At the MACE-MPA-0 (machine-learned potential) level, Bi3SbPO4Cl in P1 shows an atomic volume of 20.1 Å^3/atom.
According to PBEsol, the (001) surface plane of stishovite (silica) (5.4 Å slab) has an E_vac − E_CBM of 3.76 eV. In experiments on SiO2 (amorphous), the electron affinity is 0.9 eV (300 K, approximate).
At the PBE level, ordered W0.5Mo0.5 in Cmmm shows a lattice parameter a of 3.172 Å, a cell parameter along the b axis of 4.496 Å, a unit-cell edge length c of 4.471 Å, a density ρ of 14.57 g cm⁻³, a mean nearest-neighbour distance of 2.741 Å and a minimum nearest-neighbour distance of 2.741 Å.
At the PBE level, α-quartz germanium dioxide in P3221 shows an atomic volume of 14.4 Å^3/atom. In experiments on it, the volume is 13.53 Å³/atom (diffraction).
At the PBEsol level, the (001) surface plane of anatase iridium oxide (12.1 Å slab) shows a workfunction of 5.02 eV.
According to LAK, a neutral Al vacancy in LaAlO3 in I4/mcm (40-atom cell, from the pure elements) (remark: doubtful: it includes the strain energy of another functional's geometry) has an E_f of 12.94 eV.
At the HSE06 level, a Pd dopant on a Cu site (Pd_{Cu}) in 2H delafossite copper indium oxide (1 in every 8 substituted) shows a calculated largest spacing between adjacent energy levels near the Fermi level of 1.336 eV, a calculated ε(lowest unoccupied) − ε(highest occupied) of 1.336 eV, a total magnetization of the cell of 1 μ_B and a largest local spin magnetic moment μ_spin of 0.671 μ_B.
According to PW91, RhRu2 in P-3m1 has a calculated E_g of 0.00 eV.
At the PET-OMat-S (machine-learned potential) level, AlGa2P2Sb in P3m1 shows a Voigt–Reuss–Hill shear modulus of 35.96 GPa, a Young's modulus (Voigt–Reuss–Hill average) of 90.44 GPa, a c11 of 113.6 GPa, a c12 of 36.60 GPa, a c13 of 32.53 GPa and a c33 of 129.6 GPa.
According to LDA, a sheet of In4TeSeS2 in Pm (2 layers) has a hole effective mass (harmonic mean over directions) of 0.265 m0.
At the PBEsol level, AuRu7 in C2/c (intermediate pair) shows a closest separation of the Au atom pair of 3.777 Å.
At the LDA level, In3Al3SbP5 in Cm shows an average distance between Sb and its 4 nearest neighbours of 2.664 Å and an average distance between P and its 4 nearest neighbours of 2.455 Å.
At the PET-OMat-S (machine-learned potential) level, a neutral vacancy on the Si sublattice (V_{Si}) (site 1 of 3) in ordered Ge0.7Si0.3 in R3m (Ge-rich environment, 30 atoms per supercell) shows an E_f of 2.76 eV.
According to PBE, the (001) surface of ZrNb2CN2 in I4/mmm (13.3 Å film) has a workfunction of 2.84 eV.
According to optB88-vdW, the (010) surface plane of InBiS3 in P21/m (3.9 Å slab) (remark: doubtful: it includes the strain energy of another functional's geometry) has a γ_surf of 0.39 J/m^2.
According to MACE-MPA-0 (machine-learned potential), NbTiN2 in P-6m2 has a lowest ω_opt(Γ) (< 0 if imaginary) of 203.6 1/cm.
According to MACE-MPA-0 (machine-learned potential), MoSnSeS3 in Pm (remark: doubtful: it includes the strain energy of another functional's geometry) has an E_f of -0.41 eV/atom.
According to PBE+D3(BJ), Mg3Zn2CdS3Se3 in P31m has a CBM effective mass of 0.16 m0.
At the PBE level, the (110) surface plane of griceite (lithium fluoride) (9.9 Å slab) shows a VBM depth below vacuum of 7.14 eV. As measured, LiF (Fm-3m) has an ionisation energy of 12 eV (photoemission threshold, Eg + Ea).
According to GFN1-xTB (tight binding), ordered Ge0.5Si4.5C in P3m1 has a density of states within about 0.4 eV of the Fermi energy of 0.072 states/eV per atom, a Voigt–Reuss–Hill shear modulus of 39.95 GPa, a Young's modulus (Voigt–Reuss–Hill average) of 104.4 GPa, a c11 of 134.3 GPa, a c12 of 66.75 GPa and a c13 of 51.17 GPa.
At the MACE-MPA-0 (machine-learned potential) level, the (100) surface of Ru3Pt in Imm2 (4.1 Å film) shows a γ_surf of 2.73 J/m^2.
According to PBEsol, KLiTaNbO6 in F-43m has a maximum zone-centre vibrational frequency of the computational cell of 936.7 1/cm.
At the PBEsol level, the (11-20) surface plane of PbZnNP in P3m1 (3.8 Å slab) shows a VBM depth below vacuum of 5.44 eV.
According to HSE06@PBE, a neutral vacancy on the O sublattice (V_{O}) (site 3 of 3) in theta-alumina (30-site supercell) has a calculated largest spacing between adjacent energy levels near the Fermi level of 4.614 eV and a calculated ε(lowest unoccupied) − ε(highest occupied) of 4.614 eV. In experiments on undoped Al2O3 (θ, C2/m), the band gap is 7.4 eV.